When Lu2Cu2O5 [Pna21] is calculated with HSE06, the max. abs. magnetic moment per Cu atom (within atomic spheres) is 0.72 Bohr magnetons and the max. abs. magnetic moment per O atom (within atomic spheres) is 0.14 Bohr magnetons.

We ran HSE06 on KAgCoBr4 [I-4] and found that its max. abs. magnetic moment per Co atom (within atomic spheres) is 2.64 Bohr magnetons.

When Li2CeUF8 [I-4] is calculated with HSE06, the max. abs. magnetic moment per U atom (within atomic spheres) is 2.52 Bohr magnetons and the max. abs. magnetic moment per Ce atom (within atomic spheres) is 0.95 Bohr magnetons.

When Cs3CaCu2F9 [P-3m1] is calculated with HSE06, the max. abs. magnetic moment per Cu atom (within atomic spheres) is 0.86 Bohr magnetons.

We ran HSE06 on Rb3V(PO4)2 [P-3m1] and found that its max. abs. magnetic moment per V atom (within atomic spheres) is 1.58 Bohr magnetons.

When RbFeP2O7 [P21/c] is calculated with HSE06, the max. abs. magnetic moment per Fe atom (within atomic spheres) is 4.10 Bohr magnetons.

We ran HSE06 on MnInF4 [P-1] and found that its max. abs. magnetic moment per Mn atom (within atomic spheres) is 4.26 Bohr magnetons.

When K2MnSnCl6 [P-1] is calculated with HSE06, the max. abs. magnetic moment per Mn atom (within atomic spheres) is 4.48 Bohr magnetons.

When HgCr2(P2O7)2 [P-1] is calculated with HSE06, the max. abs. magnetic moment per Cr atom (within atomic spheres) is 2.43 Bohr magnetons.

We ran HSE06 on Li2Fe(AsO4)(CO3) [P21/m] and found that its max. abs. magnetic moment per Fe atom (within atomic spheres) is 4.00 Bohr magnetons and its max. abs. magnetic moment per O atom (within atomic spheres) is 0.10 Bohr magnetons.

When Ni5MnO4(BO3)2 [Pmc21] is calculated with HSE06, the max. abs. magnetic moment per Mn atom (within atomic spheres) is 3.34 Bohr magnetons, the max. abs. magnetic moment per Ni atom (within atomic spheres) is 1.72 Bohr magnetons and the max. abs. magnetic moment per O atom (within atomic spheres) is 0.14 Bohr magnetons.

When Rb2WF6 [P-3m1] is calculated with HSE06, the max. abs. magnetic moment per W atom (within atomic spheres) is 0.94 Bohr magnetons.

When Ni2InTaO6 [R3] is calculated with HSE06, the max. abs. magnetic moment per Ni atom (within atomic spheres) is 1.70 Bohr magnetons.

We ran HSE06 on FeScO3 [Pnma] and found that its max. abs. magnetic moment per Fe atom (within atomic spheres) is 3.97 Bohr magnetons. Measurements on FeScO3 (R3c) find an ordered moment of 3.71 μB (for Fe, roughly, at 5 K).

We ran HSE06 on TaTe2 [Fmm2] and found that its max. abs. magnetic moment per Ta atom (within atomic spheres) is 0.53 Bohr magnetons.

When Na2BaMnI6 [R3] is calculated with HSE06, the max. abs. magnetic moment per Mn atom (within atomic spheres) is 4.65 Bohr magnetons.